{"compound": "YTaO4", "space_group": "P-4m2", "system": "at 12 GPa", "method": "DFT (PBEsol)", "cell volume per atom [Å³ per atom]": 10.6, "experiment": "YTaO4 (P2/c) at ambient pressure: volume = 12.21 Å³/atom (diffraction)"}
{"compound": "BaSi", "space_group": "Cmcm", "method": "DFT (PBEsol)", "cell volume per atom [Å³ per atom]": 30.3, "experiment": "volume = 30.97 Å³/atom (diffraction)"}